Relaxed structures from a DFT study of ZnO (P63mc) with Nb on 1.39% of the Zn sites (5.9×10²⁰ cm⁻³); periodic array of neutral dopants, at the undoped r2SCAN lattice

They can include metastable forms, forms that only their symmetry keeps from distorting, and reference structures, such as a clean host or a free molecule. Many lattices were held, and may come from another functional.

A doped cell at another concentration (1 Nb, 36 O and 35 Zn atoms, net moment 1.5 μB), relaxed in r2SCAN on the undoped crystal's lattice:
72
Lattice="9.7064 0 0 4.8532 8.406 0 0 0 10.4233" pbc="T T T"
Zn 6.417 1.921 0.034
Zn 9.76 1.921 0.034
Zn 4.873 4.597 0.034
Zn 11.305 4.597 0.034
Zn 6.544 7.492 0.034
Zn 9.633 7.492 0.034
O 12.942 7.472 1.807
O 3.235 1.868 1.945
O 6.48 1.86 1.988
O 9.698 1.86 1.988
O 4.851 4.682 1.988
O 8.089 4.67 1.958
O 11.326 4.682 1.988
O 6.46 7.468 1.988
O 9.717 7.468 1.988
Zn 1.63 0.941 2.604
Zn 4.841 0.941 2.604
Zn 8.089 0.924 2.629
Zn 3.235 3.722 2.604
Zn 6.48 3.742 2.609
Zn 9.697 3.742 2.609
Zn 4.845 6.543 2.629
Zn 8.089 6.527 2.609
Zn 11.333 6.543 2.629
O 1.624 0.937 4.572
O 4.847 0.937 4.572
O 8.089 0.899 4.604
O 3.235 3.729 4.572
O 6.474 3.738 4.576
O 9.703 3.738 4.576
O 8.089 6.534 4.576
O 4.823 6.556 4.604
O 11.355 6.556 4.604
Zn 3.235 1.868 5.21
Zn 6.461 1.87 5.181
Zn 9.716 1.87 5.181
Zn 4.85 4.66 5.181
Zn 8.089 4.67 5.204
Zn 11.327 4.66 5.181
Zn 6.478 7.48 5.181
Zn 9.7 7.48 5.181
Zn 12.942 7.472 5.318
O 3.235 1.868 7.188
O 6.453 1.875 7.165
O 9.725 1.875 7.165
O 4.85 4.651 7.165
O 8.089 4.67 7.181
O 11.327 4.651 7.165
O 6.486 7.484 7.165
O 9.691 7.484 7.165
O 12.942 7.472 7.409
Zn 8.089 1.026 7.729
Zn 4.933 6.492 7.729
Zn 11.244 6.492 7.729
Zn 1.624 0.937 7.801
Zn 4.847 0.937 7.801
Zn 3.235 3.729 7.801
Zn 6.473 3.737 7.79
Zn 9.704 3.737 7.79
Zn 8.089 6.535 7.79
O 1.604 0.926 9.786
O 4.867 0.926 9.786
O 8.089 1.016 9.782
O 6.478 3.74 9.77
O 9.7 3.74 9.77
O 3.235 3.752 9.786
O 4.924 6.497 9.782
O 8.089 6.53 9.77
O 11.253 6.497 9.782
Nb 12.942 7.472 10.152
Zn 3.235 1.868 10.398
Zn 8.089 4.67 10.414

A doped cell (1 Nb, 72 O and 71 Zn atoms, net moment 1 μB), relaxed in r2SCAN on the undoped crystal's lattice:
144
Lattice="-9.7064 -5.604 0 -9.7064 5.604 0 0 0 -15.6349" pbc="T T T"
Zn -6.488 -3.746 -15.633
Zn -13.06 -3.644 -15.59
Zn -9.639 -3.645 -15.611
Zn -17.683 -0.921 -15.611
Zn -14.562 -0.918 -15.631
Zn -11.335 -0.929 -15.626
Zn -8.076 -0.944 -15.631
Zn -4.924 -0.928 -15.618
Zn -9.686 1.72 -15.59
Zn -12.972 1.804 -15.618
Zn -6.472 1.856 -15.626
O -1.601 -0.924 -13.91
O -9.709 -3.741 -13.667
O -6.475 -3.738 -13.665
O -14.559 -0.93 -13.661
O -11.325 -0.936 -13.658
O -8.085 -0.936 -13.661
O -4.84 -0.932 -13.666
O -12.934 1.878 -13.666
O -6.473 1.868 -13.658
O -8.094 4.67 -13.667
O -9.713 1.867 -13.648
O -3.24 1.863 -13.648
Zn -11.323 -4.652 -13.027
Zn -8.084 -4.667 -13.005
Zn -16.169 -1.87 -13.01
Zn -12.944 -1.859 -13.004
Zn -9.704 -1.86 -13.01
Zn -6.467 -1.872 -13.016
Zn -3.228 -1.864 -13.045
Zn -14.561 0.939 -13.016
Zn -11.332 0.924 -12.998
Zn -8.082 0.927 -13.004
Zn -4.866 0.932 -12.998
Zn -9.69 3.728 -13.027
O -3.209 -1.853 -11.089
O -1.617 0.91 -11.079
O -9.727 3.749 -11.079
O -8.096 -4.674 -11.043
O -12.94 -1.876 -11.04
O -9.706 -1.877 -11.045
O -6.46 -1.865 -11.05
O -14.552 0.943 -11.05
O -11.325 0.941 -11.037
O -8.094 0.939 -11.04
O -4.848 0.93 -11.037
O -6.479 3.741 -11.045
Zn -9.717 -3.744 -10.409
Zn -6.473 -3.737 -10.424
Zn -14.559 -0.929 -10.423
Zn -11.322 -0.932 -10.418
Zn -8.084 -0.936 -10.423
Zn -4.836 -0.943 -10.414
Zn -1.617 -0.934 -10.373
Zn -12.941 1.887 -10.414
Zn -9.708 1.882 -10.41
Zn -6.468 1.869 -10.418
Zn -3.224 1.859 -10.41
Zn -8.101 4.665 -10.409
O -6.475 -3.738 -8.451
O -9.723 -3.746 -8.433
O -14.559 -0.932 -8.45
O -11.322 -0.929 -8.447
O -8.086 -0.935 -8.45
O -4.834 -0.945 -8.438
O -1.615 -0.932 -8.406
O -12.941 1.89 -8.438
O -9.706 1.888 -8.434
O -6.466 1.867 -8.447
O -3.218 1.858 -8.434
O -8.105 4.661 -8.433
Zn -8.09 -4.671 -7.832
Zn -16.176 -1.868 -7.835
Zn -12.941 -1.867 -7.837
Zn -9.705 -1.867 -7.835
Zn -6.467 -1.87 -7.837
Zn -3.228 -1.863 -7.766
Zn -14.559 0.938 -7.837
Zn -11.326 0.938 -7.835
Zn -8.087 0.935 -7.837
Zn -4.851 0.931 -7.835
Zn -1.617 0.929 -7.763
Zn -9.71 3.739 -7.763
O -12.942 -1.867 -5.856
O -9.706 -1.866 -5.853
O -6.468 -1.87 -5.856
O -14.56 0.937 -5.856
O -11.326 0.928 -5.852
O -8.088 0.933 -5.856
O -4.86 0.935 -5.852
O -6.469 3.736 -5.853
O -8.085 -4.668 -5.849
O -3.214 -1.856 -5.765
O -1.618 0.917 -5.759
O -9.721 3.744 -5.759
Zn -9.683 -3.719 -5.238
Zn -6.465 -3.733 -5.238
Zn -17.769 -0.922 -5.238
Zn -14.558 -0.93 -5.246
Zn -11.325 -0.941 -5.24
Zn -8.085 -0.934 -5.246
Zn -4.874 -0.923 -5.237
Zn -12.942 1.844 -5.237
Zn -9.707 1.837 -5.241
Zn -6.477 1.871 -5.24
Zn -3.263 1.883 -5.241
Zn -1.616 -0.933 -5.126
O -6.471 -3.736 -3.253
O -14.56 -0.929 -3.262
O -11.326 -0.942 -3.254
O -8.085 -0.936 -3.262
O -6.479 1.87 -3.254
O -9.683 -3.716 -3.238
O -17.766 -0.924 -3.238
O -4.876 -0.923 -3.244
O -12.944 1.842 -3.244
O -9.707 1.829 -3.243
O -3.27 1.887 -3.243
O -1.602 -0.925 -2.936
Zn -11.331 -4.556 -2.743
Zn -3.318 -1.916 -2.706
Zn -9.611 3.673 -2.743
Zn -8.075 -4.662 -2.625
Zn -16.148 -1.878 -2.634
Zn -6.49 -1.877 -2.633
Zn -12.951 -1.841 -2.632
Zn -9.7 -1.837 -2.634
Zn -14.577 0.922 -2.633
Zn -11.331 0.911 -2.621
Zn -8.07 0.913 -2.632
Zn -4.876 0.94 -2.621
O -8.128 -4.693 -0.638
O -11.375 -4.603 -0.616
O -6.476 -1.89 -0.65
O -3.23 -1.865 -0.643
O -12.947 -1.843 -0.649
O -9.714 -1.839 -0.649
O -14.581 0.94 -0.65
O -11.338 0.945 -0.639
O -8.069 0.917 -0.649
O -4.85 0.916 -0.639
O -9.674 3.659 -0.616
O -6.45 3.715 -0.649
Nb -1.534 -0.886 -0.3

A doped cell (1 Nb, 72 O and 71 Zn atoms, net moment 1.3 μB), relaxed in r2SCAN on the undoped crystal's lattice:
144
Lattice="-9.7064 -5.604 0 -9.7064 5.604 0 0 0 -15.6349" pbc="T T T"
Zn -13.006 -3.658 -15.61
Zn -9.642 -3.658 -15.61
Zn -6.482 -3.743 -15.63
Zn -17.696 -0.917 -15.61
Zn -14.56 -0.934 -15.629
Zn -11.324 -0.921 -15.63
Zn -8.089 -0.934 -15.629
Zn -4.953 -0.917 -15.61
Zn -12.977 1.773 -15.61
Zn -9.671 1.773 -15.61
Zn -6.46 1.861 -15.63
O -1.618 -0.934 -13.874
O -9.707 -3.742 -13.659
O -6.472 -3.736 -13.66
O -14.56 -0.934 -13.659
O -11.324 -0.933 -13.66
O -8.089 -0.934 -13.659
O -4.848 -0.932 -13.659
O -12.937 1.872 -13.659
O -9.711 1.872 -13.659
O -6.47 1.868 -13.66
O -3.235 1.862 -13.659
O -8.094 4.672 -13.659
Zn -11.324 -4.662 -13.032
Zn -8.082 -4.666 -13.004
Zn -12.941 -1.863 -13.012
Zn -9.707 -1.863 -13.012
Zn -6.475 -1.871 -13.012
Zn -3.242 -1.872 -13.032
Zn -14.564 0.932 -13.012
Zn -11.324 0.927 -13.004
Zn -8.084 0.932 -13.012
Zn -4.859 0.938 -13.004
Zn -9.7 3.732 -13.032
Zn -6.467 3.733 -13.012
O -3.215 -1.856 -11.078
O -1.618 0.911 -11.078
O -9.727 3.748 -11.078
O -8.094 -4.673 -11.04
O -12.94 -1.877 -11.045
O -9.708 -1.877 -11.045
O -6.463 -1.865 -11.045
O -14.553 0.94 -11.045
O -11.324 0.941 -11.04
O -8.095 0.94 -11.045
O -4.847 0.931 -11.04
O -6.479 3.739 -11.045
Zn -9.718 -3.744 -10.412
Zn -6.473 -3.737 -10.421
Zn -14.56 -0.934 -10.424
Zn -11.324 -0.932 -10.421
Zn -8.089 -0.934 -10.424
Zn -4.84 -0.94 -10.412
Zn -1.618 -0.934 -10.378
Zn -12.94 1.882 -10.412
Zn -9.708 1.882 -10.412
Zn -6.469 1.867 -10.421
Zn -3.224 1.86 -10.412
Zn -8.102 4.664 -10.412
O -9.723 -3.746 -8.436
O -6.475 -3.739 -8.449
O -14.56 -0.934 -8.45
O -11.324 -0.929 -8.449
O -8.089 -0.934 -8.45
O -4.837 -0.943 -8.436
O -1.618 -0.934 -8.411
O -12.942 1.887 -8.436
O -9.706 1.887 -8.436
O -6.467 1.865 -8.449
O -3.219 1.858 -8.436
O -8.105 4.661 -8.436
Zn -8.091 -4.672 -7.833
Zn -12.941 -1.868 -7.835
Zn -9.708 -1.868 -7.835
Zn -6.47 -1.869 -7.835
Zn -3.229 -1.865 -7.768
Zn -14.56 0.935 -7.835
Zn -11.324 0.937 -7.833
Zn -8.088 0.935 -7.835
Zn -4.851 0.932 -7.833
Zn -1.618 0.927 -7.768
Zn -9.712 3.739 -7.768
Zn -6.472 3.735 -7.835
O -8.085 -4.668 -5.851
O -12.941 -1.867 -5.855
O -9.707 -1.867 -5.855
O -6.471 -1.869 -5.855
O -14.561 0.934 -5.855
O -11.324 0.929 -5.851
O -8.088 0.934 -5.855
O -4.857 0.936 -5.851
O -6.471 3.735 -5.855
O -3.219 -1.858 -5.769
O -1.618 0.914 -5.769
O -9.723 3.746 -5.769
Zn -9.685 -3.723 -5.237
Zn -6.466 -3.733 -5.236
Zn -17.773 -0.922 -5.237
Zn -14.56 -0.934 -5.245
Zn -11.324 -0.939 -5.236
Zn -8.089 -0.934 -5.245
Zn -4.875 -0.922 -5.237
Zn -12.943 1.843 -5.237
Zn -9.706 1.843 -5.237
Zn -6.476 1.871 -5.236
Zn -3.257 1.881 -5.237
Zn -1.618 -0.934 -5.12
O -6.468 -3.734 -3.252
O -14.56 -0.934 -3.262
O -11.324 -0.937 -3.252
O -8.089 -0.934 -3.262
O -6.474 1.87 -3.252
O -12.967 -3.718 -3.243
O -9.681 -3.718 -3.243
O -17.767 -0.921 -3.243
O -4.881 -0.921 -3.243
O -12.945 1.837 -3.243
O -9.704 1.837 -3.243
O -1.618 -0.934 -2.976
Zn -11.324 -4.567 -2.713
Zn -3.325 -1.92 -2.713
Zn -9.617 3.684 -2.713
Zn -8.074 -4.661 -2.62
Zn -16.153 -1.876 -2.631
Zn -6.495 -1.876 -2.631
Zn -12.947 -1.843 -2.631
Zn -9.701 -1.843 -2.631
Zn -14.578 0.917 -2.631
Zn -11.324 0.917 -2.62
Zn -8.07 0.917 -2.631
Zn -4.868 0.943 -2.62
O -8.11 -4.683 -0.636
O -11.324 -4.603 -0.637
O -6.491 -1.886 -0.648
O -3.293 -1.901 -0.637
O -12.936 -1.841 -0.648
O -9.712 -1.841 -0.648
O -14.585 0.925 -0.648
O -8.063 0.925 -0.648
O -4.832 0.921 -0.636
O -11.324 0.959 -0.636
O -9.649 3.703 -0.637
O -6.451 3.718 -0.648
Nb -1.618 -0.934 -0.283
